{"compound": "Sr4HfTiGe2O12", "space_group": "P3_221, #154", "method": "DFT-r2SCAN", "ΔH_f [eV per atom]": -3.00}
{"compound": "Bi4TeSe4S", "space_group": "R-3m, #166", "method": "HSE06 with spin-orbit coupling", "computed band gap [eV]": 0.13}
{"compound": "MgV3O4", "space_group": "I4/mmm, #139", "method": "r2SCAN+U", "computed minimum direct band gap [eV]": 2.23}
{"compound": "Ge40Sb7", "space_group": "P31m", "method": "r2SCAN+rVV10", "mean atomic volume [Å³/atom]": 24.1}
{"compound": "Ag2NiO2", "space_group": "R-3m, #166", "method": "r2SCAN+U", "largest local moment [μ_B]": 1.43, "saturation magnetization [T]": 0.00, "absolute spin polarisation at the Fermi level [%]": 0.00, "energy gain of the FM state over the most stable alternative spin configuration [meV per magnetic atom]": -7}
{"compound": "K3SbO", "space_group": "P3m1", "method": "r2SCAN+rVV10", "mean atomic volume [Å³/atom]": 31.5}
{"compound": "Co9Ni2Si26", "space_group": "P-3m1, #164", "method": "DFT-r2SCAN", "ΔH_f [eV per atom]": -0.34}
{"compound": "La10Cu7O22", "space_group": "Cmmm, #65", "method": "r2SCAN+U+rVV10", "elastic shear modulus [GPa]": 64, "elastic modulus [GPa]": 168}
{"compound": "cadmoindite (CdIn2S4)", "method": "DD-r2SCANH with spin-orbit coupling", "computed band gap [eV]": 2.67, "measured": "band gap = 2.35 eV (single crystal, room-temperature optical absorption)"}
{"compound": "Na2NbSbO6", "space_group": "P2_1/c, #14", "method": "an optimally tuned hybrid (PBE-based)", "optimally tuned short-range exact-exchange fraction [%]": 25.2, "Wannier function spread (tuning orbital) [Å²]": 1.00}
{"compound": "Ru2B3", "space_group": "P6_3/mmc, #194", "method": "DFT-r2SCAN", "elastic shear modulus [GPa]": 190, "elastic modulus [GPa]": 475}
{"compound": "Ti3NbN5", "space_group": "Cmcm, #63", "method": "DFT-r2SCAN", "ΔH_f [eV per atom]": -1.56}
{"compound": "ε1-Cu3Ge", "system": "(001) surface plane", "method": "DFT-r2SCAN", "work function Φ [eV]": 4.62, "measured": "Cu3Ge (Pmmn): work function = 4.47 eV (epitaxial film on sapphire, average value, Kelvin probe force microscopy)"}
{"compound": "NaAsTe", "space_group": "R-3, #148", "method": "DFT-HSE06", "computed band gap [eV]": 1.60}
{"compound": "KSrRu3As3", "space_group": "P4/nmm, #129", "method": "r2SCAN+rVV10", "bulk modulus K [GPa]": 49}
{"compound": "PdGaF7", "space_group": "C2/c", "method": "r2SCAN+rVV10", "ΔH_f [eV per atom]": -2.05}